Calculated properties

Calculations on the (110) surface of HgPb2Br4 (C2/m) (8.4 Å film) with HSEsol (remark: doubtful: it includes the strain energy of another functional's geometry) yield a surface energy per unit area of 0.14 J m-2. Calculations on Mg2Hg3Zn2SbTe6 (P1, No. 1) (middle pair) with r2SCAN+D4 (remark: doubtful: it includes the strain energy of another functional's geometry) yield a pair interaction energy E_int (negative values indicate attraction) of 0.193 eV. Calculations on Li2CaI4(110) surface (C2/m, No. 12) (17.3 Å film) with r²SCAN yield a CBM depth below vacuum of 2.46 eV. With HSE, we obtain for Ti4InGeN2(11-20) surface (P-6m2, No. 187) (4.5 Å film) (remark: doubtful: it includes the strain energy of another functional's geometry) a surface energy per unit area of 1.88 J m-2. In the lab, GeSe2 (P21/c) shows a band gap of 2.74 eV (at an unstated temperature). With BEEF-vdW, we obtain for cristobalite-like GeSe2 (I-42d) a calculated largest spacing between adjacent energy levels near the Fermi level of 1.482 eV and a calculated energy separation between the highest filled and lowest empty states of 1.482 eV. With HSE, we obtain for Co2Sb2TeS (P21, No. 4) (remark: doubtful: it includes the strain energy of another functional's geometry) a ΔE_f of -0.24 eV/atom. Calculations on the (110) surface of Ir5InGa4 (P4/mmm) (8.5 Å film) with GGA-PBEsol yield an E_vac − E_F of 5.02 eV. With SCAN+rVV10, we obtain for W3Ni2N (P4132) (remark: doubtful: it includes the strain energy of another functional's geometry) a ΔE_f of -0.17 eV/atom. Calculations on neutral Co on the Se site in Co3C2Se2O10 (C2/m, No. 12) (34-atom cell, from the pure elements) with TM (remark: doubtful: it includes the strain energy of another functional's geometry) yield a defect formation enthalpy ΔH_f of 1.45 eV. Calculations on HfTi3Al2 (P-3m1) with LDA yield an average DOS within approximately ±0.4 eV of the Fermi level of 0.974 states/eV per atom. Calculations on a S atom occupying a N lattice site (next to 3 Hf and 3 Zr) in Hf3Zr4TiN8 (R-3m, No. 166) (1 in 16) with r²SCAN (remark: doubtful) yield a substitutional energy of 2.94 eV. With OFR2, we obtain for a K atom occupying a Sr lattice site in Sr2Pt3AgSb4 (C222, No. 21) (1 in 6) an average DOS within approximately ±0.4 eV of the Fermi level of 0.407 states/eV per atom. With r²SCAN, we obtain for Ba3Au4Al4 (I-42m, No. 121) an average DOS within approximately ±0.4 eV of the Fermi level of 0.623 states/eV per atom. With GGA-PBEsol, we obtain for FeCoNi2(11-20) surface (P-3m1, No. 164) (6.2 Å film) a net spin moment of 1.46 μ_B/atom. With HSE, we obtain for Hf3Fe2In (P4/mmm, No. 123) a calculated energy gap of 0.00 eV. With TM, we obtain for ZrMoO4(110) surface (I41/amd, No. 141) (5.3 Å film) an ionization potential of 3.96 eV. Calculations on a Si atom occupying a B lattice site in CdB2GeO6 (R-3, No. 148) (1 in 8) with revTPSS (remark: doubtful: it includes the strain energy of another functional's geometry) yield a substitutional energy of 1.63 eV. With vdW-DF-C09, we obtain for Pd6Ni2AgSn3 (C2/m, No. 12) (remark: doubtful: it includes the strain energy of another functional's geometry) an E_mix (ref. Pd2NiSn and Pd2AgSn, both P4/mmm) of 6.239 meV atom⁻¹. Calculations on CsK3Cu2P2 (Pm) with DD-r2SCANH yield a calculated largest spacing between adjacent energy levels near the Fermi level of 2.044 eV and a calculated energy separation between the highest filled and lowest empty states of 2.044 eV. Calculations on FeCo4Al5(110) surface (P4/mmm, No. 123) (8.0 Å film) with GGA-PBEsol yield a surface energy per unit area of 2.46 J m-2. With r²SCAN, we obtain for TlInF3(010) surface (C2/m, No. 12) (4.4 Å film) an ionization potential of 6.75 eV. Calculations on La3CSb (Pm-3m, No. 221) with WC yield an average DOS within approximately ±0.4 eV of the Fermi level of 0.749 states/eV per atom. With rev-vdW-DF2, we obtain for a slab cut parallel to the (001) plane of MgZrN2 (about 11 Å thick ({11-20} on the underlying hexagonal axes), with Cd for the outermost Mg) an ionization potential of 4.25 eV. Calculations on MgHg3ZnTe5(11-20) surface (R3m, No. 160) (6.8 Å film) with r2SCAN+D3(BJ) yield an ionization potential of 5.29 eV. Calculations on a slab cut parallel to the (0001) plane of Ti6Bi2N (about 14 Å thick (on the ordered crystal's own axes)) with BEEF-vdW yield an average DOS within approximately ±0.2 eV of the Fermi level of 1.255 states/eV per atom. With optPBE-vdW, we obtain for Ni8CuAu2 (C2/m, No. 12) (remark: doubtful: it includes the strain energy of another functional's geometry) a ΔE_f of 0.09 eV/atom. With r2SCAN+SOC, we obtain for a neutral missing N atom (6-fold site) in Zr3TiNb3N8 (R-3m, No. 166) (30-atom cell, from the pure elements) (remark: doubtful: it includes the strain energy of another functional's geometry) a defect formation enthalpy ΔH_f of 2.82 eV. With r2SCAN+rVV10, we obtain for Ni substituting for Zn in ilmenite-type ZnGeO3 (R-3) (1 in 8) a substitutional energy of 0.96 eV. Calculations on Mn substituting for Sn in RuSn2 (I4/mcm) (1 in 16) with r²SCAN yield an average DOS within approximately ±0.4 eV of the Fermi level of 0.614 states/eV per atom, a spin polarization P close to the Fermi level of 4.96 %, a net μ_spin per cell of 3.62 Bohr magnetons and a largest atomic spin magnetic moment of 4.192 Bohr magnetons. With PBEsol+SOC, we obtain for a Gd atom occupying a Ca lattice site in scheelite-type CaMoO4 (1 in 4) (remark: doubtful: the run may have ended in a false, metastable or unconverged electronic or spin state) a net μ_spin per cell of 6.82 Bohr magnetons. Calculations on MgZn2S2Se(100) surface (Imm2, No. 44) (11.7 Å film) with HSEsol yield a calculated energy gap of 3.28 eV. Calculations on a Pd atom occupying an Au lattice site in Zr2AuAl2 (C2/m, No. 12) (25% Pd) with GGA-PBEsol yield an average DOS within approximately ±0.4 eV of the Fermi level of 0.668 states/eV per atom.